We ran HSE06@PBE on Ga2Al2AsP3 [Fmm2] and found that its computed band gap is 2.16 eV.
We ran DFT-PBE on rosiaite-type strontium metaantimonate and found that its computed band gap is 3.06 eV. Experimentally, it has a band gap of 5.0 eV (powder, optical).
We ran DFT-r2SCAN on Pt6GeSi2 [P-6] and found that its computed band gap is 0.00 eV.
When a sheet of GeCr2SiTe6 [R3] (4L) is calculated with PBE+D3(BJ), the computed band gap is 0.26 eV.
We ran DFT-HSE06 on CuPt-type InGaAs2 and found that its computed band gap is 0.48 eV. Measurements on Ga0.5In0.5As (alloy, F-43m) find a band gap of 0.81 eV.
We ran DFT-PBE on W2MoSi6(110) [Fmmm] (t_film = 5.9 Å) and found that its computed band gap is 0.00 eV.
We ran DFT (LDA) on a sheet of In2SeS [P21/m] (2L) and found that its computed band gap is 1.58 eV.
When PdAg3 [I4/mmm] is calculated with revPBE, the computed band gap is 0.00 eV.
We ran DFT-r2SCAN on WMoTe4 [Pmmn] and found that its computed band gap is 0.88 eV.
When 3C-silicon carbide [F-43m] is calculated with GLLB-SC, the computed band gap is 2.50 eV. Experiment gives it a band gap of 2.3 eV (β, sphalerite, 298 K).
We ran DFT (LDA) on Sr2SnTiO6 [P4/mmm] and found that its computed band gap is 2.88 eV.
When InAl2AsBi2(010) [Cm] (t_film = 8.9 Å) is calculated with DFT-r2SCAN, the computed band gap is 0.98 eV.
We ran DFT-PBEsol on a (110) film of RuNiAl2 (thickness ≈ 10 Å, Ti substituted for the outermost Al) and found that its computed band gap is 0.00 eV.
We ran DFT-PBE on Al2NP(11-20) [P3m1] (t_film = 12.2 Å) and found that its computed band gap is 0.77 eV.
We ran WC on HfSnS4(110) [I41/a] (t_film = 6.6 Å) (remark: doubtful: the gap is so narrow that the bands may be crossed or inverted) and found that its computed band gap is 0.03 eV.
We ran WC on B1 lead telluride(001) (t_film = 16.1 Å) and found that its computed band gap is 0.85 eV. In the lab, bulk PbTe (rock salt, Fm-3m) shows a band gap of 0.31 eV (300 K).